{"formula": "monoclinic PtCu₃", "sg": "No. 12", "case": "(010) slab, 8.1 Å thick film", "xc": "PET-MAD-S 1.6 (machine-learned potential)", "surface energy [J/m²]": 1.97}
{"formula": "zinc-blende InAs", "sg": "F-43m", "case": "neutral As vacancy, 32-atom cell, In-rich", "xc": "r2SCAN+D4", "formation energy [eV]": 2.27}
{"formula": "rhombohedral Si₂CGe", "sg": "No. 160", "case": "(112̄0) slab, 5.2 Å thick film", "xc": "DFT (PBE)", "surface energy [J/m²]": 0.62}
{"formula": "w-BN", "sg": "P63mc", "case": "(11-20) surface, 5.1 Å film", "experiment": "BN (hexagonal (layered), P63/mmc): smallest direct gap = 6.42 eV (film, 300 K, photocurrent excitation spectroscopy)", "xc": "HSE06@PBE", "calculated smallest direct gap [eV]": 5.433}
{"formula": "tetragonal Sr₂HfTiO₆", "sg": "No. 87", "case": "(100) slab, 11.3 Å thick film", "xc": "DFT (PBE)", "electron affinity [eV]": 3.08}
{"formula": "triclinic K₄TiO₄", "sg": "No. 2", "xc": "AM05", "volume [Å³ per atom]": 18.9}
{"formula": "Cu6Hg3As4S12", "sg": "R3", "case": "neutral As-on-S antisite (site 4 of 4), 25-atom cell, from the pure elements", "xc": "r2SCAN meta-GGA", "remark": "doubtful: it includes the strain energy of another functional's geometry", "formation energy [eV]": 0.97}
{"formula": "hexagonal Na₃Bi", "sg": "No. 194", "case": "(0001) slab, 4.8 Å thick film", "xc": "HSE06 hybrid DFT", "ionization potential [eV]": 2.98}
{"formula": "monoclinic Sn₃Ge₃SeS₂Te₃", "sg": "No. 8", "case": "(010) slab, 18.6 Å thick film", "xc": "DFT (PBE)", "electron affinity [eV]": 4.00}
{"formula": "tetragonal Fe₂AsCl", "sg": "No. 99", "case": "atomically thin sheet, 4 monolayers", "xc": "DFT-LDA", "remark": "doubtful", "work function [eV]": 4.91}
{"formula": "cubic LiPd₂Sn", "sg": "No. 225", "case": "Cu_Pd, substituted fraction x = 1/16", "xc": "AM05", "remark": "doubtful: it includes the strain energy of another functional's geometry", "substitution energy [eV]": 1.03}
{"formula": "trigonal Al₃NPAs", "sg": "No. 156", "case": "(112̄0) slab, 7.3 Å thick film", "xc": "LAK", "remark": "doubtful: it includes the strain energy of another functional's geometry", "surface energy [J/m²]": 0.37}
{"formula": "hexagonal Ti", "sg": "No. 191", "case": "(0001) slab, 10.4 Å thick film", "experiment": "Ti (hcp, P63/mmc): work function = 4.45 eV ((0001) face)", "xc": "DFT (PBE)", "work function [eV]": 3.59}
{"formula": "trigonal In₃P₂As", "sg": "No. 156", "case": "Si_P (site 2 of 2), substituted fraction x = 1/8", "xc": "DFT (PBE)", "remark": "doubtful", "net spin moment of the cell [μB]": 0.222, "largest spin moment on one atom [μB]": 0.028}
{"formula": "orthorhombic TaW₃Si₈", "sg": "No. 69", "xc": "DFT (PBEsol)", "density of states within about 0.4 eV of the Fermi level [states/eV per atom]": 0.231}
{"formula": "trigonal TaNbS₂Se₂", "sg": "No. 156", "case": "Br_Se (site 1 of 4), 25% Br doping", "xc": "PBE+D3(BJ)", "lattice constant a [Å]": 3.348, "lattice constant c [Å]": 24.35, "mean distance from the doped site to its 3 nearest neighbours [Å]": 2.648, "change in volume per atom [%]": 1.108}
{"formula": "4H-Ag", "sg": "P63/mmc", "case": "(0001) surface, 7.3 Å film", "xc": "SCC-DFTB (tight binding)", "density of states within about 0.2 eV of the Fermi level [states/eV per atom]": 0.369}
{"formula": "trigonal ordered Sn₀.₁₂₅Ge₀.₆₂₅Si₀.₂₅", "sg": "No. 156", "xc": "DFT-LDA", "density of states within about 0.4 eV of the Fermi level [states/eV per atom]": 0.077}
{"formula": "rocksalt ScN", "case": "(110) slab, 16.0 Å thick film", "experiment": "bulk ScN (rock-salt, Fm-3m): smallest direct gap = 2.1 eV", "xc": "HSE06 hybrid DFT", "calculated smallest direct gap [eV]": 1.458}
{"formula": "inverse perovskite Ti₃InC", "case": "Ta_Ti, 4.17% Ta doping", "xc": "DFT (PBE)", "density of states within about 0.4 eV of the Fermi level [states/eV per atom]": 0.716}
{"formula": "hexagonal CaPt₅", "sg": "No. 191", "case": "Zr_Ca, substituted fraction x = 1/6", "xc": "PET-OMat-S (machine-learned potential)", "substitution energy [eV]": 0.36}
{"formula": "LaSiGeTaO8", "sg": "I-4m2", "case": "(100) surface, 6.9 Å film", "xc": "HSE06@PBE", "ionization potential [eV]": 8.24}
{"formula": "rhombohedral Cd₄SSeTe₂", "sg": "No. 160", "xc": "r2SCAN meta-GGA", "lattice constant a [Å]": 4.444, "lattice constant c [Å]": 43.56}
{"formula": "face-centered cubic Pt", "case": "(001) slab, 17.9 Å thick film", "experiment": "Pt (fcc (A1), Fm-3m): work function = 5.3 eV (thermionic)", "xc": "rVV10", "work function [eV]": 5.91}